DFT results

At the r2SCAN level, silver zinc lead sulfide (Ag2ZnPbS4) (I-4, no. 82) shows a V/N of 23.7 Å3/atom.

At the ωB97X level, potassium cobalt selenide (KCoSe2) (R3m, no. 160) shows a V/N of 21.3 Å3/atom.

According to PET-OMat-S (machine-learned potential), ErMo5 (P4/mmm) has a V/N of 17.4 Å3/atom.

According to BEEF-vdW, defect chalcopyrite cadmium thiogallate (I-4, no. 82) has a V/N of 23.8 Å3/atom. In experiments on it, the volume is 22.37 Å³/atom (diffraction).

At the PET-OMAD-S (machine-learned potential) level, CGa4N2O (I-42m, no. 121) shows a V/N of 11.7 Å3/atom.

At the PBEsol level, Nb2AsP (Cm) shows a V/N of 16.3 Å3/atom.

At the MACE-MPA-0+D3(BJ) (machine-learned potential) level, Cd6SeTe5 (R3, no. 146) shows a V/N of 34.0 Å3/atom.

According to MS2, iron disilicide (FeSi2) (Fm-3m, no. 225) ((001) in-plane biaxial strain of +2.4%) has a V/N of 13.0 Å3/atom. Experimentally, unstrained FeSi2 (P4/mmm) has a volume of 12.47 Å³/atom (diffraction).

According to PET-OMat-S (machine-learned potential), intermetallic Mg4CuGa (I422, no. 97) has a V/N of 19.2 Å3/atom.

According to r2SCAN, indium gold antimonide (InAu2Sb) (Pm, no. 6) (+0.75% strain applied along the [010] axis) has a V/N of 22.2 Å3/atom.

According to r2SCAN, strontium magnesium nitride (SrMg2N2) (P-3m1, no. 164) has a V/N of 14.3 Å3/atom.

At the PET-OMAD-S (machine-learned potential) level, rubidium silver telluride (RbAgTe) (P4/nmm, no. 129) shows a V/N of 31.5 Å3/atom.

At the r2SCAN level, wurtzite zinc sulfide (external pressure of 2 GPa) shows a V/N of 19.1 Å3/atom. Experiment gives ZnS (P63mc) at ambient pressure a volume of 19.81 Å³/atom (diffraction).

According to r2SCAN, strontium aluminum tin hydride (SrAlSnH) (P3m1, no. 156) has a V/N of 22.4 Å3/atom.

At the PBEsol level, Mg2Zn2SSe3 (P3m1) shows a V/N of 23.3 Å3/atom.

According to r2SCAN, SrLaCuIn (F-43m) has a V/N of 29.1 Å3/atom.